First-principles data

DFT (PBE) predicts that AgCsO (space group I4/mmm) (+1% (001) biaxial strain) (remark: without LO-TO splitting) has a highest optical phonon frequency at Γ of 459 cm^-1.
DFT (LDA) predicts that Ge3Si (space group P-6m2) (remark: without LO-TO splitting) has a highest optical phonon frequency at Γ of 467 cm^-1.
DFT (PBE) predicts that a 2D sheet of PtSn2S4Se2 (remark: without LO-TO splitting) has a highest optical phonon frequency at Γ of 314 cm^-1.
DFT (PBE) predicts that Sb2AlP3 (space group P-3m1) (remark: without LO-TO splitting) has a highest optical phonon frequency at Γ of 264 cm^-1.
DFT (PBEsol) predicts that smithsonite (ZnCO3) (space group R-3c) (remark: without LO-TO splitting) has a highest optical phonon frequency at Γ of 1404 cm^-1. Experimentally, it has a highest zone-centre phonon of 1408 cm⁻¹ (powder, Raman).
PBE+rVV10L predicts that zinc-blende Si0.5Ge0.5 (-1.2% (110) biaxial strain) (remark: without LO-TO splitting) has a highest optical phonon frequency at Γ of 412 cm^-1. When Si0.5Ge0.5 (diamond-type random alloy, Fd-3m) is measured, the highest zone-centre phonon is 490 cm⁻¹ (film, 300 K, Raman scattering).
PET-OMat-S (machine-learned potential) gives Ge5Si3 (space group P3m1) (-1.2% uniaxial strain along [0001]) (remark: without LO-TO splitting) a highest optical phonon frequency at Γ of 463 cm^-1.
DFT (PBE) gives TiO2 (space group Fd-3m) (external pressure of 1.5 GPa) (remark: without LO-TO splitting) a highest optical phonon frequency at Γ of 993 cm^-1. In experiments on TiO2 (rutile, P42/mnm) at ambient pressure, the highest zone-centre phonon is 826 cm⁻¹ (single crystal, B2g mode).
PET-OMAD-S (machine-learned potential) gives NbHfCN (space group P3m1) (remark: without LO-TO splitting) a highest optical phonon frequency at Γ of 717 cm^-1.
MACE-MPA-0 (machine-learned potential) gives PbHfSr2O6 (space group C2/m) (remark: without LO-TO splitting) a highest optical phonon frequency at Γ of 708 cm^-1.
MACE-MPA-0 (machine-learned potential) gives SnCdSe2 (space group P-6m2) (remark: without LO-TO splitting) a highest optical phonon frequency at Γ of 139 cm^-1.
MACE-MPA-0 (machine-learned potential) gives Hf2Zr2SnO10 (space group R-3m) (remark: without LO-TO splitting) a highest optical phonon frequency at Γ of 605 cm^-1.
PET-OMAD-S (machine-learned potential) predicts that ordered Si0.5Sn0.5 (space group I-4m2) (remark: without LO-TO splitting) has a highest optical phonon frequency at Γ of 414 cm^-1.
DFT (r2SCAN) gives GeTi3O8 (space group P312) (uniaxially strained by -4.5% along [0001]) (remark: without LO-TO splitting) a highest optical phonon frequency at Γ of 1074 cm^-1.
PET-OMat-S (machine-learned potential) predicts that NaAgB2S4 (space group I422) (remark: without LO-TO splitting) has a highest optical phonon frequency at Γ of 728 cm^-1.
MACE-MPA-0 (machine-learned potential) gives Al4P2BiSb (space group Pmm2) (uniaxially strained by -2.4% along [010]) (remark: without LO-TO splitting) a highest optical phonon frequency at Γ of 375 cm^-1.
GFN1-xTB (tight binding) gives ordered In0.5Ga0.5P (space group P3m1) (-0.8% (0001) biaxial strain) (remark: without LO-TO splitting) a highest optical phonon frequency at Γ of 345 cm^-1. Experiment gives unstrained In0.5Ga0.5P (alloy, F-43m) a highest zone-centre phonon of 372 cm⁻¹ (infrared transmission).
DFT (PBEsol) predicts that Ca6SnBiN2 (space group Fm-3m) (remark: without LO-TO splitting) has a highest optical phonon frequency at Γ of 393 cm^-1.
SevenNet-0 (machine-learned potential) predicts that BeZnS2 (space group I-42d) (remark: without LO-TO splitting) has a highest optical phonon frequency at Γ of 526 cm^-1.
PET-OMat-S (machine-learned potential) gives ordered Zr0.25Ti0.75Si (space group Pmm2) (remark: without LO-TO splitting) a highest optical phonon frequency at Γ of 386 cm^-1.
PBEsol+D3 gives S (space group P3_221) (+0.75% (0001) biaxial strain) (remark: without LO-TO splitting) a highest optical phonon frequency at Γ of 489 cm^-1. When unstrained S (orthorhombic (rhombic), Fddd) is measured, the highest zone-centre phonon is 477 cm⁻¹ (100 K, Raman-active Ag internal mode, Raman scattering).
MACE-MPA-0 (machine-learned potential) predicts that CSi2O6 (space group C2) (remark: without LO-TO splitting) has a highest optical phonon frequency at Γ of 1142 cm^-1.
PET-OMat-S (machine-learned potential) predicts that MnTe (space group P6_3/mmc) (remark: not the ground state; without LO-TO splitting) has a highest optical phonon frequency at Γ of 154 cm^-1. Experimentally, MnTe (F-43m) has a highest zone-centre phonon of 190 cm⁻¹ (film, 17 K, Raman scattering).
DFT (PBEsol) gives GeSi5 (space group P2/m) (external pressure of 3 GPa) (remark: without LO-TO splitting) a highest optical phonon frequency at Γ of 519 cm^-1.
vdW-DF-cx gives InN (remark: without LO-TO splitting) a highest optical phonon frequency at Γ of 557 cm^-1. When InN (F-43m) is measured, the highest zone-centre phonon is 457 cm⁻¹ (film, Raman scattering).
rev-vdW-DF2 gives MoSSe (space group P6_3mc) (+1.6% (0001) biaxial strain) (remark: without LO-TO splitting) a highest optical phonon frequency at Γ of 421 cm^-1. When MoSSe (Janus 2H-type monolayer, P3m1) is measured, the highest zone-centre phonon is 441 cm⁻¹ (monolayer, 298 K, Raman).
DFT (PBE) gives epsilon-CoSi (+1% (111) biaxial strain) (remark: without LO-TO splitting) a highest optical phonon frequency at Γ of 421 cm^-1. Experiment gives unstrained CoSi (B20 cubic, P213) a highest zone-centre phonon of 423.4 cm⁻¹ (single crystal, 40 K, inelastic neutron scattering).
PET-OMAD-S (machine-learned potential) gives TaPb2YO6 (space group Amm2) (+4.5% axial strain along [010] at fixed cross-section) (remark: without LO-TO splitting) a highest optical phonon frequency at Γ of 759 cm^-1.
PET-OMat-S (machine-learned potential) gives ordered Ge0.25Si0.75 (space group P2_1/m) (external pressure of 3 GPa) (remark: without LO-TO splitting) a highest optical phonon frequency at Γ of 510 cm^-1. When Ge0.25Si0.75 (diamond-type random alloy, Fd-3m) is measured, the highest zone-centre phonon is 502 cm⁻¹ (film, 300 K, Raman scattering).
rigid-ion Morse (force field) predicts that SiZrO4 (space group I-4m2) (remark: doubtful: it relaxed to a cell whose proportions differ from the given one's by over 8%; without LO-TO splitting) has a highest optical phonon frequency at Γ of 995 cm^-1. When SiZrO4 (zircon, tetragonal, I41/amd) is measured, the highest zone-centre phonon is 1008 cm⁻¹ (Raman spectroscopy).
DFT (PBEsol) predicts that Cs2LiBiBr6 (space group Fm-3m) (-1% uniaxial strain along [111]) (remark: without LO-TO splitting) has a highest optical phonon frequency at Γ of 209 cm^-1.
DFT (PBEsol) gives SnPb (space group F-43m) (remark: without LO-TO splitting) a highest optical phonon frequency at Γ of 145 cm^-1.